First-principles data

We ran r²SCAN on TlBaI3 [Pnma] and found that its bulk modulus B is 14 GPa. We ran r²SCAN on Mg2Ir6B [Fm-3m] and found that its bulk modulus B is 253 GPa. We ran r²SCAN on Mg6Ta10C15 [Im-3m] and found that its bulk modulus B is 234 GPa. We ran r²SCAN on Mg3PN [Pnma] and found that its bulk modulus B is 96 GPa. We ran r²SCAN on CdSnO2(OH)2 [Cm] and found that its bulk modulus B is 81 GPa. We ran r2SCAN+rVV10 on Cs3Sc8S12 [P2/m] and found that its bulk modulus B is 52 GPa. We ran r2SCAN+rVV10 on Y4Bi3S [R-3m] and found that its bulk modulus B is 67 GPa. When RbLa4As2Te3 [R-3m] is calculated with r²SCAN, the bulk modulus B is 45 GPa. When Ca3C16IBr [R3m] is calculated with r2SCAN+rVV10, the bulk modulus B is 93 GPa. We ran r²SCAN on MgWO4·H2O [P-1] and found that its bulk modulus B is 42 GPa. When BaNb7O9 [P4/mmm] is calculated with r²SCAN, the bulk modulus B is 216 GPa. We ran r2SCAN+rVV10 on KNa2Te [R3m] and found that its bulk modulus B is 11 GPa. When KCa2Zn2C6Cl [P3m1] is calculated with r2SCAN+rVV10, the bulk modulus B is 74 GPa. When NbIrSi [F-43m] is calculated with r²SCAN, the bulk modulus B is 218 GPa. We ran r2SCAN+rVV10 on Ra2PO2N2H [Pnma] and found that its bulk modulus B is 77 GPa. When ZrCrSi [P4/nmm] is calculated with r²SCAN, the bulk modulus B is 130 GPa. We ran r²SCAN on TmCuO2 [Pnnm] and found that its bulk modulus B is 125 GPa. When Fe9O14 [P21/c] is calculated with r2SCAN+U, the bulk modulus B is 203 GPa. When TlSc3S5 [Pnma] is calculated with r2SCAN+rVV10, the bulk modulus B is 47 GPa. When Mn8AlSi7N16 [P-4] is calculated with r²SCAN, the bulk modulus B is 190 GPa. We ran r2SCAN+rVV10 on scandium chromate (Sc2Cr3O12) [Fmm2] and found that its bulk modulus B is 33 GPa. When Ga2Al7As9 [P63cm] is calculated with r2SCAN+rVV10, the bulk modulus B is 77 GPa. We ran r2SCAN+rVV10 on PdGaF7 [Cmcm] and found that its bulk modulus B is 40 GPa. When Zr4Fe7Si [Pnnm] is calculated with r²SCAN, the bulk modulus B is 142 GPa. We ran r²SCAN on TiOs3Si2 [P-3m1] and found that its bulk modulus B is 306 GPa. We ran GGA-PBEsol on La2OsO5 [I4/m] and found that its bulk modulus B is 143 GPa. When PbSn2O6 [P42/mnm] is calculated with r²SCAN, the bulk modulus B is 184 GPa. When MnN [F-43m] is calculated with r²SCAN, the bulk modulus B is 157 GPa. Measurements on MnN (I4/mmm) find a bulk modulus of 173 GPa (powder, X-ray diffraction in a diamond anvil cell). We ran r²SCAN on Pt2BiSb3 [R-3] and found that its bulk modulus B is 110 GPa. We ran r2SCAN+rVV10 on Ba3Al3As5 [R-3c] and found that its bulk modulus B is 40 GPa. When Ni2SiO4 [Imma] is calculated with r2SCAN+U, the bulk modulus B is 204 GPa. Measurements on Ni2SiO4 (γ (spinel), Fd-3m) find a bulk modulus of 223 GPa (isothermal, Birch-Murnaghan fit with K' fixed at 4, static compression). When Gd3Bi5O12 [I-43m] is calculated with r²SCAN, the bulk modulus B is 66 GPa.